DFT results

- Ag2Te (Cmcm): TASK theoretical band gap 0.97 eV; vs measured: Ag2Te (P21/c): band gap 0.03 eV (p-type sample, from transport analysis assuming acoustic phonon scattering (r = 0))
- Bi2Te3 (#164), biaxially strained by -1% in the (0001) plane: rev-vdW-DF2 theoretical band gap 0.60 eV; vs measured: unstrained Bi2Te3 (Sb2Te3 type): band gap 0.13 eV (single crystal, 290 K, indirect, nearly intrinsic crystal, optical transmission)
- Sn3F8 (#14): CAM-B3LYP theoretical band gap 7.44 eV
- AgInTeSe (#5): DFT (LDA) theoretical band gap 0.00 eV
- Cr2PdSe6 (#162), pressurized to 2 GPa: DFT-r2SCAN theoretical band gap 0.00 eV
- Hg2Mg3Se3Te2 (Cm): DFT-HSE06 theoretical band gap 1.43 eV
- Ag3Pd3InSb (#44): DFT-r2SCAN theoretical band gap 0.00 eV
- C15 YCo2, biaxially strained by +0.8% in the (111) plane: DFT-PBEsol theoretical band gap 0.00 eV; vs measured: unstrained YCo2 (Fd-3m): band gap 0 eV (a metal, no gap)
- MgCdAgInS4 (#8), +1.8% [001]/[010] shear strain: DFT-r2SCAN theoretical band gap 0.85 eV
- Mg2PbS3 (#164): B3PW91 theoretical band gap 2.30 eV
- CrPt3 (#139), alternating spin-up and spin-down (100) planes: DFT-r2SCAN theoretical band gap 0.00 eV
- WMoO6 (#160), -1.5% biaxial strain in (0001), no Poisson relaxation: mTASK theoretical band gap 2.81 eV
- Ta5Cr2 (#166), biaxially strained by +1.5% in the (0001) plane: DFT-r2SCAN theoretical band gap 0.00 eV
- MnIr2Al4 (R-3m): DFT-HSE06 theoretical band gap 0.00 eV
- Sc3GeN (Pm-3m): DFT-r2SCAN theoretical band gap 0.00 eV
- MoSe2 (#12), biaxially strained by +0.75% in the (100) plane: HISS theoretical band gap 0.00 eV; vs measured: unstrained MoSe2 (2H, P63/mmc): band gap 1.1 eV (indirect, bulk)
- ZrTiAs2Se2 (#15): DFT (LDA) theoretical band gap 0.00 eV
- AgC2N3 (Pnma): DFT-r2SCAN theoretical band gap 3.87 eV
- GaAl5SbAs5 (#25), +4.5% [100]/[010] shear strain: DFT-HSE06 theoretical band gap 1.55 eV
- Ta2TiMoSi4 (#25), +1% uniaxial deformation along [010]: HISS theoretical band gap 0.00 eV
- C2H12Ga2N2 (P21/c): rVV10 theoretical band gap 4.53 eV
- PtZr (#221): DFT (LDA) theoretical band gap 0.00 eV; vs measured: PtZr (Cmcm): band gap 0 eV (a metal, no gap)
- C8H14O4 (#1): rVV10 (remark: doubtful: the cell may not be fully relaxed) theoretical band gap 4.97 eV
- Y2ScAlN4 (#25): revTPSS theoretical band gap 0.27 eV
- MgCN2 (#166), -1.5% biaxial strain in (11-20), no Poisson relaxation: DFT (LDA) theoretical band gap 3.59 eV
- Cu2SiSe3 (#9): DFT-PBEsol theoretical band gap 0.30 eV
- Pu3Sn (#99): DFT-HSE06 theoretical band gap 0.00 eV
- Ni2MnTaO6 (#146): OFR2 theoretical band gap 0.00 eV
- SiH3F (P21/c), +0.75% shear strain between [001] and [010]: TASK theoretical band gap 8.74 eV
- Mn5Ir4 (I4/mmm): HSE12s (remark: not the ground state) theoretical band gap 0.00 eV
- Fe5Ga (P4/mmm), on the lattice of Fe5Si: LDA (VWN) theoretical band gap 0.00 eV
- Sr2CuF6 (#64), -1% uniaxial deformation along [100]: DFT-HSE06 theoretical band gap 5.51 eV